Calculated properties

| Formula | Space group | Method | Remark | Volume [Å³ per atom] | measured |
|---|---|---|---|---|---|
| Fe2CoSi | I-4m2 | SevenNet-0 (machine-learned potential) | - | 11.0 | - |
| Pb3HgSe4 | P4/mmm | HSE | - | 28.1 | - |
| VMo2W3 | P4/mmm | r²SCAN | - | 15.3 | - |
| YAgTe2 | P3m1 | r²SCAN | - | 31.9 | - |
| Ba2ScFeO6 | Fm-3m | GGA-PBEsol | not the ground state | 12.5 | - |
| Y6WO12 | R-3 | HSE | - | 13.4 | volume 13.45 Å³/atom (diffraction) |
| Rh2CuAl | P4/mmm | SevenNet-l3i5 (machine-learned potential) | - | 13.4 | - |
| Sc4InN2S | P-6m2 | r²SCAN | - | 15.8 | - |
| CaRu2S2O4 | C2 | MACE-MPA-0 (machine-learned potential) | doubtful: it relaxed to a cell whose proportions differ from the given one's by over 8% | 15.1 | - |
| VRh2Ga | Fm-3m | rSCAN | - | 13.7 | - |
| LaZnAuAg | R3m | HSE | - | 22.6 | - |
| KGaF3 | P-1 | r²SCAN | - | 17.2 | - |
| Ca5P8 | C2/m | r²SCAN | - | 22.5 | - |
| rock-salt ZrS | - | LDA | - | 16.8 | ZrS (P4/nmm): volume 19.88 Å³/atom (diffraction) |
| Hg2GaAl | C2/m | HSE | - | 20.8 | - |
| MgHgZnSe3 | P3m1 | r²SCAN | - | 26.1 | - |